{"formula": "Ti3VRu2Si4", "sg": "Amm2", "case": "uniaxial strain ε = +3% along [010]", "xc": "vdW-DF", "magnetic moment [μB per atom]": 0.1}
{"formula": "CaK2I4", "sg": "C2/m", "case": "in the CaTl2I4 lattice", "xc": "EV93", "remark": "doubtful", "hole conductivity effective mass (directional harmonic mean) [m0]": 1.565}
{"formula": "CClN", "sg": "Imm2", "xc": "rev-vdW-DF2", "calculated minimum direct band gap [eV]": 5.403}
{"formula": "1T-NbTe2", "sg": "P-3m1", "xc": "DFT-LDA", "remark": "doubtful: it includes the strain energy of another functional's geometry", "energy per atom referenced to the C2/m structure [meV per atom]": 45.25}
{"formula": "C6H2Br2N2O", "sg": "P212121", "xc": "r²SCAN+rVV10", "remark": "doubtful: it includes the strain energy of another functional's geometry", "formation energy [eV/atom]": 0.1}
{"formula": "InGaSe3", "sg": "P63/mmc", "xc": "MACE-MPA-0 (machine-learned potential)", "incompressibility [GPa]": 54}
{"formula": "Ag2AlGaSe4", "sg": "I-4", "xc": "PBEsol+SOC", "electron effective mass m* [m0]": 0.09}
{"formula": "uranium diarsenide", "sg": "Pnma", "case": "+3.6% (100) biaxial strain", "xc": "DFT-LDA", "DOS within ~0.4 eV of E_F [states/eV per atom]": 2.096, "spin polarisation in the vicinity of the Fermi level [%]": 75.70, "maximum site-projected spin moment [Bohr magnetons]": 1.728, "observed": "unstrained UAs2 (P4/nmm): ordered moment 1.6 μB (for U, 4.2 K)"}
{"formula": "rock-salt tin selenide", "sg": "Fm-3m", "case": "at a pressure of 2 GPa", "xc": "TPSS", "volume per atom [Å3/atom]": 26, "observed": "SnSe (Fm-3m) at ambient pressure: volume 27.27 Å³/atom (diffraction)"}
{"formula": "SnSi2", "sg": "Pmna", "case": "uniaxial strain ε = +1% along [010]", "xc": "r2SCAN meta-GGA", "a-axis length [Å]": 4.026, "cell length b [Å]": 12.67, "c [Å]": 5.697, "calculated density [g/cm3]": 3.996, "mean nearest-neighbour distance [Å]": 2.446, "smallest first-neighbour distance of tin [Å]": 2.596}
{"formula": "NaAgBaCrV2O8", "sg": "P3m1", "xc": "HSE06 hybrid DFT", "magnetic moment [μB per atom]": 0.3}
{"formula": "Ti3Pt2NiSi3", "sg": "P3m1", "xc": "WC", "calculated band-gap energy [eV]": 0.9}
{"formula": "SiGe", "sg": "P-3m1", "xc": "GFN1-xTB (tight binding)", "volume per atom [Å3/atom]": 23}
{"formula": "Zr2WAl2", "sg": "P4/mbm", "xc": "r²SCAN+SOC", "formation energy [eV/atom]": -0.3}
{"formula": "Ag7Pb3", "sg": "C2/m", "xc": "DFT (PBEsol)", "formation energy [eV/atom]": 0.1}
{"formula": "Nb4AlSn", "sg": "I422", "xc": "MACE-MPA-0 (machine-learned potential)", "volume per atom [Å3/atom]": 19}